- rhombohedral zinc germanium nitride (ZnGeN₂) [R-3m, No. 166]: GGA-PBEsol unit-cell parameter a 2.954 Å, c lattice constant 15.05 Å, ρ_calc 7.268 g/cc, average nearest-neighbor distance 2.076 Å
- HP3-silicon disulfide, (001) plane strained biaxially by -1.5%: GGA-PBEsol unit-cell parameter a 5.417 Å, c lattice constant 8.751 Å, ρ_calc 2.385 g/cc, average nearest-neighbor distance 2.140 Å, distance from silicon to the closest atom in its first coordination shell 2.140 Å, longest Si bond length in the first coordination shell 2.140 Å; vs measured: unstrained SiS2 (I-42d): a = 5.42, c = 8.718 Å (X-ray diffraction); unstrained SiS2 (Ibam): density 2020 kg/m³, or 2.02 g/cm³ (298 K)
- Ca2ZnN2 [I4/mmm]: GGA-PBEsol unit-cell parameter a 3.542 Å, c lattice constant 12.44 Å, ρ_calc 3.693 g/cc, average nearest-neighbor distance 2.040 Å; vs measured: a = 3.583, c = 12.658 Å
- δ′-Ti2N [I41/amd]: GGA-PBEsol unit-cell parameter a 4.106 Å, c lattice constant 8.774 Å, ρ_calc 4.928 g/cc, average nearest-neighbor distance 2.030 Å; vs measured: a = 4.226, c = 8.452 Å (tetragonal ordered, annealed at 800 K); Ti2N (P42/mnm): density 4.91 g/cm³ (X-ray density)
- trigonal AlBP₂ [P3m1, No. 156], uniaxial [1-100] strain of -3%: GGA-PBEsol unit-cell parameter a 3.415 Å, c lattice constant 6.010 Å, ρ_calc 2.679 g/cc, average nearest-neighbor distance 2.063 Å, distance from boron to the closest atom in its first coordination shell 1.975 Å, longest B bond length in the first coordination shell 2.097 Å
- cubic LiIrIn₂ intermetallic [Fm-3m, No. 225]: GGA-PBEsol unit-cell parameter a 6.446 Å, ρ_calc 10.63 g/cc, average nearest-neighbor distance 2.791 Å; vs measured: a = 6.464 Å (diffraction)
- zinc telluride (ZnTe), under an applied pressure of 1 GPa: GGA-PBEsol unit-cell parameter a 6.031 Å, ρ_calc 5.843 g/cc, average nearest-neighbor distance 2.611 Å, distance from zinc to the closest atom in its first coordination shell 2.611 Å, longest Zn bond length in the first coordination shell 2.611 Å, volume change -1.843 %; vs measured: ZnTe (zincblende, F-43m) at ambient pressure: a = 6.09 Å (300 K), density 5.636 g/cm³
- antifluorite lithium telluride, under an applied pressure of 3 GPa: GGA-PBEsol unit-cell parameter a 6.253 Å, ρ_calc 3.844 g/cc, average nearest-neighbor distance 2.708 Å, distance from lithium to the closest atom in its first coordination shell 2.708 Å, longest Li bond length in the first coordination shell 2.708 Å, volume change -8.785 %; vs measured: Li2Te (fluorite, Fm-3m) at ambient pressure: a = 6.5 Å (X-ray diffraction), density 3.39 g/cm³ (X-ray)